{"compound": "LaZrNO2", "space_group": "Pmma", "method": "r2SCAN", "E_f [eV per atom]": -2.98}
{"compound": "CuAl3P2Te2", "space_group": "P-4m2", "method": "SCAN+rVV10", "E_f [eV per atom]": -0.51}
{"compound": "CdHgZn4O6", "space_group": "P3m1", "method": "r2SCAN", "E_f [eV per atom]": -1.29}
{"compound": "PdPtOCl2", "space_group": "C2/c", "method": "r2SCAN", "E_f [eV per atom]": -0.53}
{"compound": "Pd4Ag2ZnGa", "space_group": "P4/mmm", "method": "rMS-RPBEl", "E_f [eV per atom]": -0.43}
{"compound": "PbSi3CGe3", "space_group": "P3m1", "method": "r2SCAN", "E_f [eV per atom]": 0.31}
{"compound": "In2CN2O2", "space_group": "P6_3/mmc", "method": "LDA", "remark": "doubtful: it includes the strain energy of another functional's geometry", "E_f [eV per atom]": -0.88}
{"compound": "MgTiCl6", "space_group": "R-3", "method": "WC", "E_f [eV per atom]": -1.78}
{"compound": "Ba2SrTi3O9", "space_group": "Amm2", "method": "r2SCAN", "remark": "doubtful: it includes the strain energy of another functional's geometry", "E_f [eV per atom]": -3.46}
{"compound": "potassium monoxide", "space_group": "P4_2/mnm", "method": "r2SCAN+rVV10", "remark": "doubtful: it includes the strain energy of another functional's geometry", "E_f [eV per atom]": -1.15, "measured": "K2O (antifluorite, Fm-3m): formation enthalpy -363.2 kJ/mol (298 K)"}
{"compound": "tin(II) sulfide", "space_group": "P4/nmm", "system": "started as Cmce", "method": "PET-OMat-S (machine-learned potential)", "remark": "doubtful: it includes the strain energy of another functional's geometry", "E_f [eV per atom]": -0.33, "measured": "SnS (Pnma): formation enthalpy -100 kJ/mol (298 K)"}
{"compound": "B4AlP3Sb2", "space_group": "Imm2", "method": "SG4", "remark": "doubtful: it includes the strain energy of another functional's geometry", "E_f [eV per atom]": 0.08}
{"compound": "Pt5Al3", "space_group": "Pbam", "method": "PBEsol", "E_f [eV per atom]": -0.92, "measured": "formation enthalpy -704 kJ/mol (quoted from the de Boer and Pretorius compilations)"}
{"compound": "Ti3Ni3GeSi2", "space_group": "Imm2", "method": "PBEsol", "E_f [eV per atom]": -0.79}
{"compound": "Mn2FeAl", "space_group": "Fm-3m", "method": "PET-OMat-S (machine-learned potential)", "remark": "not the ground state", "E_f [eV per atom]": -0.13}
{"compound": "TaTi3SiC2", "space_group": "Cmcm", "method": "vdW-DF3-opt2", "E_f [eV per atom]": -0.83}
{"compound": "HfZrPtS6", "space_group": "P3m1", "method": "HSE06+D3(BJ)", "remark": "doubtful: it includes the strain energy of another functional's geometry", "E_f [eV per atom]": -1.39}
{"compound": "Ni2CoAl3", "space_group": "P3m1", "method": "RPA@PBEsol", "remark": "doubtful: it includes the strain energy of another functional's geometry", "E_f [eV per atom]": -0.18}
{"compound": "Ca2Ni3CuGaSi", "space_group": "P3m1", "method": "MACE-MPA-0 (machine-learned potential)", "E_f [eV per atom]": -0.41}
{"compound": "Pt2Zr2O", "space_group": "P4/mmm", "method": "SCAN", "remark": "doubtful: it includes the strain energy of another functional's geometry", "E_f [eV per atom]": -1.34}
{"compound": "β-iron monoboride", "method": "r2SCAN", "remark": "doubtful", "E_f [eV per atom]": -0.24, "measured": "formation enthalpy -71.1 kJ/mol (298 K)"}
{"compound": "HfTaSi", "space_group": "P-62m", "method": "PET-OMat-S (machine-learned potential)", "E_f [eV per atom]": -0.62}
{"compound": "LaRu2In2B", "space_group": "P4/mmm", "method": "PET-OMat-S (machine-learned potential)", "E_f [eV per atom]": -0.34}
{"compound": "Mo6Al7", "space_group": "R-3m", "method": "optB88-vdW", "remark": "doubtful: it includes the strain energy of another functional's geometry", "E_f [eV per atom]": -0.10}
{"compound": "IrNi3Au6Al2", "space_group": "P3m1", "method": "r2SCAN+rVV10", "E_f [eV per atom]": 0.00}
{"compound": "SrCu3O4", "space_group": "Pm-3n", "method": "PBEsol", "E_f [eV per atom]": -1.19}
{"compound": "Au4Sn", "space_group": "I4/m", "method": "PBEsol", "E_f [eV per atom]": -0.06}
{"compound": "Pb4Al6O12Te", "space_group": "I-43m", "method": "rMS-RPBEl", "remark": "doubtful: it includes the strain energy of another functional's geometry", "E_f [eV per atom]": -2.17}
{"compound": "Li2SnP2", "space_group": "P-3m1", "method": "PET-MAD-S 1.6 (machine-learned potential)", "E_f [eV per atom]": -0.35}
{"compound": "TaNb5N6", "space_group": "R3", "method": "LAK", "remark": "doubtful: it includes the strain energy of another functional's geometry", "E_f [eV per atom]": -0.88}
{"compound": "Zr4N3", "space_group": "R3m", "method": "LDA", "remark": "doubtful: it includes the strain energy of another functional's geometry", "E_f [eV per atom]": -1.85}
{"compound": "Pb2Zn2SSe3", "space_group": "R3m", "method": "HSE06", "E_f [eV per atom]": -0.60}